Computed values

According to DFT (PBEsol), alpha-ClCs (Pm-3m) has a bulk modulus of 18 GPa. Experiment gives ClCs (Pm-3m) a bulk modulus of 18.2 GPa (ClCs type). At the r2SCAN meta-GGA level, cubic perovskite BaF3Li shows a lattice constant a of 3.982 Å. Measurements on it find a = 3.996 Å (inverse cubic perovskite, X-ray powder diffraction). At the RPA level, Sc5Ga3 (P63/mcm) (on the r2SCAN structure) shows a cohesive energy of 4.04 eV per atom. According to optB86b-vdW, gallium phosphide (GaP) has an elastic constant C33 of 128 GPa, an elastic constant C44 of 65.0 GPa and an elastic constant C66 of 65.0 GPa. Measurements on it find a C44 of 70.3 GPa (zincblende, 300 K). At the HSE06 hybrid DFT level, wolframite-type MgMoO4 (P2/c) shows a volume of 10.8 Å³ per atom. When MgMoO4 (C2/m) is measured, the volume is 13.23 Å³/atom (293 K, diffraction). At the r2SCAN0 level, CdIn2S4 (Fd-3m) shows a volume of 22.9 Å³ per atom. In the lab, it shows a volume of 22.48 Å³/atom (diffraction). According to revPBE+D3, tetragonal Ag2KS4Sb (I-42m) has an energy of formation of -0.38 eV per atom. At the B3LYP level, monoclinic O11Pr2Te4 (C2/c) (r2SCAN-optimized structure) (remark: 4f levels left out) shows a calculated band gap of 5.07 eV. At the DFT (PBE) level, Cs2Hg3S4 (Ibam) shows a calculated band gap of 1.76 eV. Measurements on Cs2Hg3S4 (Ibam) find a band gap of 2.8 eV. At the r2SCAN+D3 level, α-quartz-type GaAsO4 (P3121) shows a volume of 13.4 Å³ per atom. In the lab, GaAsO4 (P3121) shows a volume of 13.61 Å³/atom (173 K, diffraction). At the r2SCAN meta-GGA level, NbAu2 (P6/mmm) shows an energy of formation of -0.16 eV per atom. At the r2SCAN meta-GGA level, α-CoI2 (P-3m1) shows a cohesive energy of 2.66 eV per atom. Measurements on it find a cohesive energy of 2.52 eV per atom (heats of formation).